Computed values

Formula	Space group	System	Theory	Remark	Result	lab value
Nb3Se2	R-3m, #166	-	r²SCAN	-	lowest optical-branch frequency at the BZ center (negative for an imaginary mode) -75.31 cm-1	-
Ti2SbS	R3m	-	HSE12s+SOC	-	calculated energy band gap 0.00 eV	-
YInSe2	R-3m	-	HSE	-	calculated minimum vertical band gap 2.010 eV	-
Cu2Zn4AlSi	P-6m2, #187	-	r²SCAN	-	mean atomic volume 14.3 Å^3/atom	-
BaCaGe4S10	P1, #1	-	r²SCAN	-	conduction-band effective mass 0.45 m_0	-
LuIn2AuO6	P-1, #2	-	HSE	-	formation enthalpy -1.67 eV/atom	-
InAl3P2As2	R3m, #160	+2% biaxial strain in the (0001) plane, other dimensions held	r²SCAN	-	static dielectric constant κ 11.0	-
RbCuTe	P63/mmc, #194	-	GGA-PBEsol	doubtful	static dielectric constant κ 11.7	-
CrFe2Pd2	I4/mmm, #139	at 1.5 GPa	PET-OMat-S (machine-learned potential)	without LO-TO splitting	ω_max(Γ) 252 cm-1	-
BeAg2GeTe3Se	P1, #1	+1.5% biaxial strain in the (001) plane	HSE	-	calculated minimum vertical band gap 1.321 eV; strain energy 1.970 meV/atom; average in-plane normal stress (+ tensile, − compressive) 0.768 GPa	-
CdGa4P4Se	R3m, #160	-	PET-OMAD-S (machine-learned potential)	-	bulk modulus K 72 GPa	-
MgHgSe2	C2/m	-	GGA-PBEsol	-	formation enthalpy -0.64 eV/atom	-
elemental sulfur (S)	C2221, #20	-	PET-OMAD-S+D3(BJ) (machine-learned potential)	-	mean atomic volume 21.4 Å^3/atom	S (Fddd): volume = 25.78 Å³/atom (diffraction)
Ge2Nb2O7	C2/m, #12	-	HSE	-	mean atomic volume 12.9 Å^3/atom	-
TaO2At	Cmcm, #63	-	rVV10	-	mean atomic volume 20.4 Å^3/atom	-
Li2HgTe2	I4/mmm	-	DFT-LDA	-	mean atomic volume 27.6 Å^3/atom	-
BaMgPt2Si	I-4m2, #119	-	GGA-PBEsol	-	density of electronic states g(E) within roughly 0.2 eV on either side of the Fermi level 0.542 states/eV per atom; shear modulus (VRH average) 21.98 GPa; VRH-averaged elastic modulus E 61.02 GPa; C11 112.8 GPa; C12 76.55 GPa; C13 79.82 GPa	-
GaB2P3	P3m1, #156	-	r²SCAN	without LO-TO splitting	ω_max(Γ) 767 cm-1	-
CaMgAsBr	P4/nmm, #129	-	r²SCAN	-	mean electronic dielectric constant ε∞ 6.837; long-wavelength refractive index n∞ averaged over polarisation directions 2.615; signed birefringence (nε − nω) -0.299	-
ZnTaN2	I41/amd	-	r²SCAN	-	formation enthalpy -0.63 eV/atom	-
rhombohedral lanthanum aluminum oxide	-	-1.5% biaxial strain in the (0001) plane	GGA-PBEsol	-	lowest optical-branch frequency at the BZ center (negative for an imaginary mode) -59.70 cm-1; mean electronic dielectric constant ε∞ 4.806; long-wavelength refractive index n∞ averaged over polarisation directions 2.192; signed birefringence (nε − nω) -0.013	unstrained LaAlO3 (R-3c): refractive index = 2 (at 1240 nm, spectroscopic ellipsometry); unstrained LaAlO3 (perovskite, R-3c): electronic permittivity = 4.51 (single crystal, FTIR reflectivity with factorized TO-LO fit)
strontium metaplumbate (SrPbO3)	I4/mcm, #140	-	AM05	doubtful: the gap is so narrow that the bands may be inverted	conduction-band effective mass 0.19 m_0	-
RaAlO6I	P312, #149	-	r2SCAN+D4	-	lowest optical-branch frequency at the BZ center (negative for an imaginary mode) 81.38 cm-1; mean electronic dielectric constant ε∞ 3.117; long-wavelength refractive index n∞ averaged over polarisation directions 1.766; signed birefringence (nε − nω) -0.047	-
TaPb2CGe2	I-4m2, #119	-	GGA-PBEsol	-	mean atomic volume 22.2 Å^3/atom	-